{"formula": "CuRh2Se4", "sg": "Fd-3m", "xc": "WC", "calculated bandgap [eV]": 0.00, "lab value": "band gap 0 eV (a metal, no gap)"}